First-principles data

Task: estimate the GGA-PBE result for MnB2 (P6/mmm) (remark: not the ground state).
Answer: bulk modulus K 264 GPa
When it is measured, the bulk modulus is 169.9 GPa (powder, X-ray diffraction in a diamond anvil cell).

Task: estimate the GGA-PBEsol result for GaIn3P4 (I-42m).
Answer: cell volume per atom 19.3 Å^3/atom

Task: estimate the rev-vdW-DF2 result for Mo3WS4Se4 (Pm) ((001)-plane biaxial strain: +1%).
Answer: a-axis lattice constant 5.654 Å, b-axis length 3.266 Å, c 12.68 Å, density ρ 6.497 g/cm^3, avg. NN distance r_NN 2.461 Å and smallest first-neighbour distance of sulfur 2.418 Å

Q: What does GGA-PBEsol give for SnCdPSb (R3m) (under an applied pressure of 4 GPa)?
A: The volume strain ε_V is -6.712 %.